Simulation summary

According to SevenNet-l3i5 (machine-learned potential), red copper oxide [No. 224] (remark: without LO-TO splitting) has a top zone-centre optical mode of 567 cm⁻¹. In experiments on it, the highest zone-centre phonon is 79 meV (Γ4- (Γ15-) mode). According to r2SCAN+rVV10, TaPt2Te6 [C2/m] (at 4.5 GPa) has a density of states N(E) averaged over approximately EF ± 0.2 eV of 0.441 states/eV per atom. At the PBEsol level, YLaMgO4 [No. 107] (at 6 gigapascals) shows a mean atomic volume of 12 Å³/atom. At the rev-vdW-DF2 level, AuBNCl [P3m1] shows a mean Fermi velocity ⟨vF⟩ of 1.783 10⁵ m/s. According to GLLB-SC, a sheet of Hf2ZrS6 (remark: doubtful) has an electron effective mass of 0.48 mₑ. At the PBEsol level, a sheet of ZrHf3S8 shows a directional harmonic mean hole mass ⟨1/mh*⟩⁻¹ of 0.249 mₑ. At the r2SCAN level, CsCl-type RhY (uniaxially strained by -1.5% along [001]) shows a calculated band gap of 0.0 eV. At the LDA level, L10 iron platinum [No. 123] ((001) biaxial strain, ε = +0.5%) (remark: without LO-TO splitting) shows a top zone-centre optical mode of 239 cm⁻¹. According to PET-MAD-S 1.6 (machine-learned potential), Ge2BiSb3S8 [No. 21] has a wavenumber of the lowest-lying optical phonon at the Brillouin zone centre (negative if imaginary) of -204.1 cm⁻¹. According to r2SCAN+rVV10, GeSiC2 [No. 187] ((0001) biaxial strain, ε = -0.75%) has a calculated minimum direct band gap of 1.925 eV. At the PBEsol level, WMoTe4 [No. 187] shows an electron effective mass of 0.45 mₑ. According to AM05, Pb4IBr7 [Cm] (remark: doubtful) has an electron effective mass of 0.45 mₑ. At the mBJ level, Zr2Pb3O7 [No. 139] (at 6 gigapascals) shows a calculated minimum direct band gap of 3.090 eV. According to PBE+D3(BJ), zirconium chloride [No. 13] (uniaxially strained by +1.2% along [100]) has a length of lattice vector a of 6.401 Å, a b lattice parameter of 7.379 Å, a c lattice constant of 6.218 Å, a crystal density of 2.794 g/cm3, a mean nearest-neighbour distance of 2.396 Å and a shortest Zr–neighbor distance in the first coordination shell of 2.326 Å. Experimentally, ZrCl4 (P2/c) has a = 6.361, b = 7.407, c = 6.256 Å (X-ray diffraction, on the paper's own axes). Experimentally, unstrained ZrCl4 (P2/c) has a density of 2.8 g/cm³ (298 K). According to PBEsol, PdPtGeSi [Pm] has a density of states N(E) averaged over approximately EF ± 0.2 eV of 0.252 states/eV per atom. According to PET-OMat-S (machine-learned potential), LaB6 [Pm-3m] has a mean atomic volume of 10 Å³/atom. Experiment gives it a volume of 10.26 Å³/atom (diffraction).